First-principles data

Compound	Symmetry	System	Theory	Remark	Result	measured
In2NSb	P-4m2	-	r²SCAN+rVV10	-	average electron speed at the Fermi level 5.207 10⁵ m/s	-
ordered Mg0.75Zn0.25S	P3m1, No. 156	-	DFT-LDA	-	computed minimum direct band gap 2.656 eV	-
MgCdZn2O4	R3m	-0.75% biaxial strain in the (0001) plane	DFT (PBE)	-	V/N 13.3 A^3/atom	-
Zn2Te3O8	C2/c	+1% biaxial strain in the (001) plane	DFT (PBEsol)	doubtful	directionally averaged hole effective mass (harmonic mean) 3.510 m_e	-
Pb3ZrNb2O9	P4/mmm	-2% biaxial strain in the (001) plane	r2SCAN meta-GGA	doubtful	elastic strain energy 14.40 meV/atom	-
Zr2NbCN2	Immm	-	PET-MAD-S 1.6 (machine-learned potential)	-	V/N 12.0 A^3/atom	-
ordered InAs0.5Sb0.5	P3m1, No. 156	at 4.5 gigapascals	DFT (PBEsol)	-	lowest zone-center optical phonon frequency (negative if imaginary) 19.75 1/cm	-
MnFeAl2	P4/mmm, No. 123	-	DFT (PBEsol)	-	net magnetic moment μ 0.63 μ_B/atom	MnFeAl2 (alloy, Pm-3m): saturation moment per atom 0.4725 μB (5 K, vibrating sample magnetometry)
CaCu5-type LaCu5	-	-	vdW-DF2	-	D(E) averaged from about 0.2 eV below to about 0.2 eV above EF 0.702 states/eV per atom	-
HfZrTiN3	Imm2, No. 44	-	DFT (PBE)	-	enthalpy of formation -1.71 eV per atom	-
Co2PdNi2	R-3m, No. 166	-1% (0001) biaxial strain	EAM (force field)	-	elastic strain energy 2.521 meV/atom; avg. in-plane stress (+ = tension) -3.478 GPa	-
ordered Ge0.375Si0.625	Cm, No. 8	uniaxial strain ∥ [100]: +1.5%	PET-OMat-S (machine-learned potential)	without LO-TO splitting	highest optical phonon frequency at Γ 476 1/cm	-
InB5P6	P-62m	at 2 GPa	DFT-LDA	doubtful: the gap is so narrow that the bands may be crossed or inverted	computed minimum direct band gap 0.154 eV	-
PtPdNi2	R3m, No. 160	-	DFT (PBEsol)	-	net magnetic moment μ 0.49 μ_B/atom	-
TlScTi2S6	Pmm2, No. 25	-	PET-OMat-S (machine-learned potential)	-	enthalpy of formation -1.16 eV per atom	-
Ca2CeWS6	P4/mmm, No. 123	-	DFT (PBEsol)	-	density 4.076 g/cm^3; mean nearest-neighbor separation 2.582 Å; unit-cell edge length a 4.957 Å; unit cell dimension c 9.889 Å; Ca-site bond length averaged over the 12 nearest neighbours 3.511 Å	-
BiSbSe3	-	sheet	PBE0@PBE	-	computed Eg 1.73 eV	-
ordered Cd0.5Zn0.5Ga2O4	C2/m, No. 12	-1% (001) biaxial strain	DFT (PBE)	-	me* 0.19 m_e	-
PbCdSeTe	R3m, No. 160	-	r2SCAN meta-GGA	-	me* 0.18 m_e	-
Mo3ReS8	Pmm2	-4.5% biaxial strain in the (010) plane, other dimensions held	GFN1-xTB (tight binding)	doubtful: it relaxed to a cell whose proportions differ from the given one's by over 8%	computed Eg 0.00 eV	-
ordered PbHf0.5Ti0.5O3	P4/mmm, No. 123	at 4.5 gigapascals	DFT (PBEsol)	-	volumetric change -2.302 %	-
ZrPCl	P-4m2	-	DFT-LDA	-	me* 0.17 m_e	-
cubic CsPbBr3	Pm-3m, No. 221	+1.5% (001) biaxial strain	HSE06@PBE	-	computed minimum direct band gap 1.967 eV	-
CsTiBr3	P63/mmc, No. 194	+1% (0001) biaxial strain	DFT (PBEsol)	doubtful: the k-mesh, or the interpolation on it, may be too coarse	net magnetic moment μ 0.28 μ_B/atom	-
CoAgAl	I4mm, No. 107	uniaxial strain ∥ [001]: +1.6%	PET-OMAD-S (machine-learned potential)	-	V/N 13.4 A^3/atom	-
MgZnHgTe3	Imm2, No. 44	+2% (001) biaxial strain	r2SCAN meta-GGA	-	unit-cell edge length a 4.595 Å; b lattice parameter 4.611 Å; unit cell dimension c 18.67 Å; density 5.651 g/cm^3; mean nearest-neighbor separation 2.751 Å; shortest bond length from Hg to its first coordination sphere 2.839 Å	-
AuBiTe2	P3m1, No. 156	-	MS2	-	D(E) averaged from about 0.2 eV below to about 0.2 eV above EF 0.268 states/eV per atom; average electron speed at the Fermi level 4.157 10⁵ m/s	-
CoNi3Si2	P-3m1, No. 164	-	PET-OMat-S (machine-learned potential)	-	G_VRH 63.50 GPa; Hill Young's modulus EH 173.2 GPa; C11 344.4 GPa; C12 223.3 GPa; C13 111.1 GPa; C33 340.8 GPa	-
Zr2N2S	P63/mmc, No. 194	at 3 gigapascals	r2SCAN meta-GGA	-	computed minimum direct band gap 1.985 eV	-
GdCl3	P63/m	+2% uniaxial strain along [0001]	DFT (PBEsol)	-	unit-cell edge length a 7.246 Å; unit cell dimension c 4.126 Å; density 4.666 g/cm^3; mean nearest-neighbor separation 2.811 Å; shortest bond length from Gd to its first coordination sphere 2.811 Å; longest center-to-vertex distance in the Gd coordination polyhedron 2.861 Å	unstrained GdCl3 (P63/m): density 4.52 g/cm³; unstrained GdCl3 (hexagonal, P63/m): a = 7.36, c = 4.11 Å
vacancy-ordered double perovskite Rb2SnBr6	Fm-3m	on the lattice of Rb2SnCl6	DFT (PBE)	doubtful	⟨ε∞⟩ 3.897; zero-frequency electronic refractive index (directional average) 1.974	-
ZrSiC2	R3m, No. 160	in the TiSiC2 lattice	DFT (PBEsol)	without LO-TO splitting	highest optical phonon frequency at Γ 908 1/cm	-